Computed values

Within r2SCAN, Sr₂PdTiO₆ (Fm3̄m) is found to have a nearest-neighbour bond length d(Ti–O) of 1.94 Å, a nearest-neighbour bond length d(Pd–O) of 1.98 Å and a nearest-neighbour bond length d(Sr–O) of 2.77 Å.
Within r2SCAN shifted to the HSE06 gap, K₂TmYO₄ (P2/m) (remark: 4f levels left out) is found to have a threshold energy for direct absorption of 1 per micrometer of 5.88 eV, a calculated excess of the optical onset over the energy gap of 0.25 eV, a threshold energy for direct absorption of 10 per micrometer of 6.03 eV, a 589 nm absorption coefficient due to k-conserving transitions of 0.00 per μm and a theoretical maximum power conversion efficiency of a 0.5 μm thick solar cell from direct absorption of 0.0 %.
cubic barium yttrium tantalate was studied in HSE06, where its calculated Eg equals 4.98 eV. In experiments on Ba2YTaO6 (Fm-3m), the band gap is 4.6 eV (powder, diffuse reflectance).
Within r2SCAN+rVV10, C₄N₄Te (P2₁2₁2₁) is found to have a mean atoms-in-molecules (AIM) charge on C of 0.88 e, a mean atoms-in-molecules (AIM) charge on N of -1.24 e and a mean atoms-in-molecules (AIM) charge on Te of 1.42 e.
Within r2SCAN+rVV10, LiAgBa₂Br₆ (P2₁/c) is found to have an electron effective mass m* of 0.43 m_e.
Within r2SCAN, Y2ZrRh3 (P-3m1) is found to have an electric field gradient Vzz at Y of -0.23 ×10²¹ V/m², an asymmetry parameter η of the Y EFG tensor of 0.00, an electric field gradient Vzz at Zr of 1.23 ×10²¹ V/m², an asymmetry parameter η of the Zr EFG tensor of 0.00, a modulus of the zirconium nuclear quadrupole coupling e²Qq/h of 5.22 MHz and a highest-frequency Zr NQR line of 1.56 MHz.
Within r2SCAN with spin–orbit coupling, Mn₄Se₅S (C2/m) is found to have a MCA constant of 0.23 MJ/m³, an anisotropy energy E_ani of 0.074 meV per magnetic atom, an anisotropy field Ba of 0.64 T, a κ (magnetic hardness) of 0.60, an upper limit of the energy product of 158 kJ/m³ and a spin-only magnetisation of 0.89 T.
Within r2SCAN+rVV10, Tl₂PbNpS₄ (P2/m) is found to have a VB1–VB2 splitting in the spin channel of the VBM of 0.46 eV.
Within r2SCAN, VCrMnSi (F4̄3m) is found to have a nearest-neighbour bond length d(Cr–Si) of 2.48 Å, a nearest-neighbour bond length d(V–Cr) of 2.48 Å and a nearest-neighbour bond length d(V–Mn) of 2.48 Å.
Y₃Ni₂ (R3̄) was studied in r2SCAN, where its plasma energy equals 1.71 eV, its Fermi velocity vF (rms) equals 1.54 ×10⁵ m/s, its product of electrical resistivity ρ and carrier mean free path λ equals 28.0 ×10⁻¹⁶ Ω m², its smallest intraband plasma frequency equals 1.64 eV, its largest principal plasma frequency equals 1.84 eV and its resistivity–mean free path product along the best axis equals 24.8 ×10⁻¹⁶ Ω m².
CePd₂Ga₂ (P4/nmm) was studied in r2SCAN, where its mean atoms-in-molecules (AIM) charge on Ce equals 1.59 e, its mean atoms-in-molecules (AIM) charge on Pd equals -0.95 e and its mean atoms-in-molecules (AIM) charge on Ga equals 0.15 e.
CoPdTeO₆ (P3̄1c) was studied in r2SCAN+U, where its electric field gradient Vzz at O equals -15.0 ×10²¹ V/m², its asymmetry parameter η of the O EFG tensor equals 0.27, its modulus of the oxygen nuclear quadrupole coupling e²Qq/h equals 9.30 MHz and its highest-frequency O NQR line equals 2.75 MHz.
Y₃Te₂S₂ (C2/m) was studied in r2SCAN+rVV10, where its C44 equals 18.2 GPa, its C55 equals 43.4 GPa, its C66 equals 33.4 GPa, its C15 equals -11.9 GPa, its C25 equals -9.8 GPa and its C35 equals 25.0 GPa.
AgAlS2 (R-3m) was studied in r2SCAN, where its shear modulus G equals 22.4 GPa, its elastic modulus equals 61.4 GPa, its Poisson's ratio ν equals 0.37, its volumetric mass density equals 4.20 g/cc, its hydrostatic bulk modulus equals 72.9 GPa and its elastic anisotropy (universal index) equals 22. In the lab, AgAlS2 (chalcopyrite, I-42d) shows a density of 3.94 g/cm³.
CoPd5Pt6 (Immm) was studied in r2SCAN, where its calculated band gap with SOC equals 0.00 eV.
LiVSi2O6 (P21/c) was studied in r2SCAN+U, where its nearest-neighbour bond length d(Si–O) equals 1.60 Å, its nearest-neighbour bond length d(V–O) equals 1.92 Å and its nearest-neighbour bond length d(Li–O) equals 2.03 Å.
Sr₃Zn₃Si (C2/m) was studied in r2SCAN, where its atomic volume equals 27.1 A^3/atom.
Within HSE06, C16H15NO2 (P-1) is found to have a calculated minimum direct band gap of 3.23 eV and a calculated band gap with SOC of 3.23 eV.
Within r2SCAN, Ti₂MnNiPt₂Al₂ (P4̄m2) is found to have a Fermi-level density of states g(EF) in the presence of SOC of 0.41 per eV per atom and an atomisation energy per atom including spin-orbit effects of 5.10 eV atom⁻¹.
Within r2SCAN, Ti₆Fe₅Co (Cmmm) is found to have a Bader volume averaged over Ti sites of 9.6 Å³, a Bader volume averaged over Fe sites of 16.2 Å³ and a Bader volume averaged over Co sites of 16.1 Å³.
C24H32O5 (P1) was studied in r2SCAN+rVV10, where its Bader volume averaged over C sites equals 9.4 Å³, its Bader volume averaged over H sites equals 6.6 Å³ and its Bader volume averaged over O sites equals 15.0 Å³.
Within r2SCAN, Hf3VMn8 (P3m1) is found to have a Bader volume averaged over Hf sites of 15.5 Å³, a Bader volume averaged over V sites of 14.0 Å³ and a Bader volume averaged over Mn sites of 15.6 Å³.
Cu₂HgSnTeSe₃ (Cm) was studied in r2SCAN+rVV10, where its Sn 5p electron count per atom (filled states) equals 2.1, its Te 5s electron count per atom (filled states) equals 1.8, its occupied Te 5s band centre relative to EF equals -11.85 eV, its Te 5p electron count per atom (filled states) equals 4.6, its occupied Te 5p band centre relative to EF equals -3.25 eV and its Se 4p electron count per atom (filled states) equals 4.7.
Co₂AuGe₄ (R3̄m) was studied in r2SCAN, where its Bader volume averaged over Co sites equals 12.0 Å³, its Bader volume averaged over Au sites equals 21.8 Å³ and its Bader volume averaged over Ge sites equals 15.4 Å³.